Computed values

cubic Fe1 Ga1 Mn1 Pt1 (F$\bar{4}$3m) by DFT-PBEsol -> mass per unit volume 12.19 g/cm3, average nearest-neighbor distance 2.552 Å, cell parameter a 5.893 Å, ⟨d⟩ from the Pt site to its 8 NNs 2.552 Å
rhombohedral Ga3 O7 P1 (R3m) by DFT-r2SCAN -> mass per unit volume 4.812 g/cm3, average nearest-neighbor distance 1.712 Å, cell parameter a 7.903 Å, lattice constant c 6.739 Å, average distance d$_{avg}$ from Ga to the 5 nearest atoms 1.932 Å; vs measured: density 4.807 g/cm³ (single crystal, 293 K, X-ray density, single-crystal XRD), a = 7.897, c = 6.757 Å (single crystal, 293 K, single-crystal X-ray diffraction)